DFT results

PBE predicts that PdCo$_{3}$ (space group #164) (remark: doubtful: it includes the strain energy of another functional's geometry) has a formation energy per atom of 0.10 eV/atom.

SevenNet-l3i5 (machine-learned potential) predicts that pyrochlore Mn$_{2}$Y$_{2}$O$_{7}$ has a cell volume per atom of 11.6 Å³ per atom. Experiment gives Mn2Y2O7 (Fd-3m) a volume of 11.03 Å³/atom (diffraction).

HSE06@PBE gives anhydrite (CaSO$_{4}$) (space group #63) (-4.5% (010) biaxial strain) a calculated energy band gap of 8.45 eV.

r2SCAN predicts that WIrO$_{5}$ (space group #38) ([010] axis strained uniaxially by -1%) has a cell volume per atom of 12.9 Å³ per atom.

MACE-MPA-0 (machine-learned potential) predicts that TiTaRu2 (space group P4/mmm) has a Hill-averaged shear modulus G$_{H}$ of 58.77 GPa, an E$_{VRH}$ of 162.2 GPa, a C$_{11}$ of 324.5 GPa, a C$_{12}$ of 159.6 GPa, a C$_{13}$ of 203.1 GPa and a C$_{33}$ of 249.3 GPa.

PBE gives tetrataenite (FeNi) (input structure: Cmmm, No. 65) a density of states N(E) averaged over approximately E$_{F}$ ± 0.2 eV of 0.632 states/eV per atom, a mean Fermi speed of 4.505 10⁵ m/s, a spin polarization near the Fermi level of -47.38 %, a maximum spin magnetic moment on a single atom of 2.651 μB and an energy relative to the CuPt-type phase of -69.08 meV/atom. In experiments on FeNi (alloy, Fm-3m), the ordered moment is 2.6 μB (for Fe, neutron diffuse scattering).

PBEsol gives Ti$_{3}$N$_{2}$P$_{2}$ (space group #11) a cell volume per atom of 14.9 Å³ per atom.

r2SCAN+D3(BJ) gives SnSSe (space group #156) (P3m1 atomic arrangement with 40% mixed pairs) a cell volume per atom of 24.6 Å³ per atom.

PBEsol predicts that a two-dimensional (2D) nanosheet of SnTiS$_{4}$ (remark: doubtful) has an E$_{vac}$ − E$_{F}$ of 6.31 eV.

vdW-DF-cx predicts that Co$_{2}$InSb (space group #187) has a cell volume per atom of 17.0 Å³ per atom.

RPBE gives β-Si$_{3}$N$_{4}$ a calculated energy band gap of 4.39 eV. In the lab, Si3N4 (amorphous) shows a band gap of 5.0 eV (298 K).

PBEsol gives InNaCs$_{2}$Cl$_{6}$ (space group #225) (-0.8% (001) biaxial strain) (remark: without LO-TO splitting) a maximum zone-center phonon frequency (no LO-TO splitting) of 289 cm-1. In the lab, unstrained InNaCs2Cl6 (Fm-3m) shows a highest zone-centre phonon of 292 cm⁻¹ (powder, Raman spectroscopy).

LDA gives α-quartz-type GaAsO$_{4}$ a calculated energy band gap of 2.91 eV.

Stillinger-Weber (force field) predicts that 24R-ZnS (space group #160) (+2% strain along [0001], no Poisson relaxation) has an E$_{strained}$ − E$_{unstrained}$ of 2.441 meV/atom and a stress along the uniaxial loading direction (positive for tension) of 1.956 GPa.

PBE predicts that Cr3PtB2C (space group Cmcm) has a maximum spin magnetic moment on a single atom of 0.900 μB.

PBEsol gives Ge$_{2}$Si (space group #12) (+1% (001) biaxial strain) a cell volume per atom of 22.2 Å³ per atom.